First-principles data

compound & space group & system & theory & remark & result & experiment \\
\hline
CaMgSSe & Amm2, #38 & - & HSE06 & doubtful: the cell and its end members may not have kept one structure & alloy formation enthalpy from the Cmcm parent compounds CaMgS$_{2}$ and CaMgSe$_{2}$ 18.08 meV atom⁻¹ & - \\
ZrNbAl & P63/mmc & - & HSEsol & - & wavenumber of the lowest-lying optical phonon at the Brillouin zone centre (negative if imaginary) 112.2 cm^-1 & - \\
BiClTe & P6$_{3}$mc, #186 & - & vdW-DF-cx & - & mean atomic volume 32.6 Å3/atom & - \\
Al$_{2}$GaLuSe$_{6}$ & R3m, #160 & - & MACE-MPA-0+D3(BJ) (machine-learned potential) & - & polycrystalline shear modulus in the Voigt-Reuss-Hill approximation 18.52 GPa; Hill Young's modulus E$_{H}$ 48.43 GPa; single-crystal elastic constant C11 87.26 GPa; single-crystal elastic constant C12 34.08 GPa; single-crystal elastic constant C13 20.29 GPa; single-crystal elastic constant C33 62.69 GPa & - \\
CuRu$_{3}$Y$_{2}$ & R-3m, #166 & - & MACE-MPA-0 (machine-learned potential) & - & single-crystal elastic constant C44 38.31 GPa; ν (Hill average) 0.366; longitudinal sound velocity v$_{l}$ (polycrystalline) 4.837 km s⁻¹; isotropic aggregate V$_{S}$ 2.221 km s⁻¹; Debye temperature from elastic constants 285.6 K & - \\
O$_{4}$Ru & C2/c, #15 & under 1.5 GPa & HSE06+D3 & - & largest O–ligand distance in the first coordination shell 1.669 Å; ΔV/V$_{0}$ -10.20 % & - \\
CuRhTi$_{4}$ & P4/mmm, #123 & - & GGA-PBEsol & - & bulk modulus 153 GPa & - \\
Ta4Re & R-3m & - & OFR2 & - & mean atomic volume 17.0 Å3/atom & - \\
Ca$_{4}$SSe$_{3}$ & P4/mmm, #123 & at the lattice parameters of Sr$_{4}$SSe$_{3}$ & HSEsol & - & computed direct gap E$_{g}$,dir 3.319 eV & - \\
GaInO$_{4}$Zn & R3m, #160 & uniaxial strain ε = -4.5% along [11-20] & LC-ωPBE & - & computed direct gap E$_{g}$,dir 8.390 eV; E(ε) − E(0) 14.83 meV atom⁻¹; σ (uniaxial, tension positive) -9.357 GPa & unstrained GaInO4Zn (R-3m): band gap 3.27 eV (powder, optical gap) \\
Cu$_{3}$GeMg$_{2}$ & R-3m, #166 & - & GGA-PBEsol & - & enthalpy of formation -0.20 eV/atom & - \\
ZrAlGa2 & P4/mmm & - & GGA-PBEsol & - & enthalpy of formation -0.50 eV/atom & - \\
I$_{2}$SSr$_{2}$ & R-3m, #166 & - & optB86b-vdW & - & enthalpy of formation -2.16 eV/atom & - \\
HfMoSi4C6 & Pmm2 & - & MS1 & - & enthalpy of formation 0.02 eV/atom & - \\
Ti5Al2 & C2/m & - & PET-OMAD-S (machine-learned potential) & without LO-TO splitting & highest optical phonon frequency at Γ 318 cm^-1 & - \\
AgAlS$_{4}$Zn$_{2}$ & I-42m, #121 & - & r²SCAN & doubtful & basal-plane (⊥ c) lattice thermal conductivity at T = 300 K 4.850 W m-1 K-1 & - \\
Al$_{6}$CoIr$_{2}$Ti$_{3}$ & Cmmm, #65 & - & SevenNet-l3i5 (machine-learned potential) & doubtful: it relaxed to a cell whose proportions differ from the given one's by over 8% & mean atomic volume 14.6 Å3/atom & - \\
Ca$_{4}$MgSe$_{5}$ & R-3m, #166 & - & r²SCAN & - & mean atomic volume 24.9 Å3/atom & - \\
C$_{4}$CrHfSi$_{2}$ & P3m1, #156 & at the lattice parameters of HfMoSi$_{2}$C$_{4}$ & LDA & - & computed band gap 0.00 eV & - \\
In$_{2}$N$_{7}$Sc$_{3}$Y$_{2}$ & R3m, #160 & - & MACE-MPA-0 (machine-learned potential) & - & mean atomic volume 12.8 Å3/atom & - \\
Cd$_{4}$Hg$_{2}$S$_{4}$SeTe & P1, #1 & - & GGA-PBEsol & doubtful: the gap is so narrow that the bands may be crossed or inverted & computed direct gap E$_{g}$,dir 0.139 eV & - \\
AgGa$_{2}$Mg$_{6}$ & P-62m, #189 & - & GGA-PBEsol & - & mean atomic volume 19.5 Å3/atom & - \\
AuKS$_{2}$ & Pmmm, #47 & - & PBE0 & - & computed direct gap E$_{g}$,dir 2.631 eV & - \\
Cd8S5Te3 & P3m1 & - & r²SCAN & - & mean atomic volume 28.8 Å3/atom & - \\
NiAs-type NbS & P63/mmc & - & SevenNet-0 (machine-learned potential) & - & mean atomic volume 15.9 Å3/atom & volume 15.42 Å³/atom (diffraction) \\
PbSn2ZnSe2S2 & Cm & - & r2SCAN+rVV10+SOC & - & enthalpy of formation -0.56 eV/atom & - \\
YNiSiN & P4/nmm & - & BEEF-vdW & - & computed band gap 0.00 eV & - \\
NbO$_{8}$VY$_{2}$ & I-4, #82 & - & HSE06 & doubtful: it includes the strain energy of another functional's geometry & alloy formation enthalpy from the I41/a parent compounds YNbO$_{4}$ and YVO$_{4}$ 6.144 meV atom⁻¹ & - \\
theta-Al$_{2}$O$_{3}$ & - & under 3 GPa & DD-r2SCANH & - & computed direct gap E$_{g}$,dir 8.927 eV & Al2O3 (α, R-3c) at ambient pressure: band gap 8.8 eV (300 K) \\
GeScTe$_{3}$ & P-31m, #162 & - & HSE06+D3(BJ) & - & mean atomic volume 28.9 Å3/atom & - \\
Be$_{2}$CdS$_{4}$Zn & P3m1, #156 & - & AM05 & - & mean high-frequency relative permittivity 5.740; n$_{∞}$ (orientational average) 2.396; birefringence (n$_{e}$ − n$_{o}$) 0.106 & - \\
h-BN & P63/mmc & +3.6% shear strain between [11-20] and [0001] & r2SCAN+rVV10 & - & computed band gap 4.70 eV & unstrained BN (hexagonal, P63/mmc): band gap 5.96 eV (indirect) \\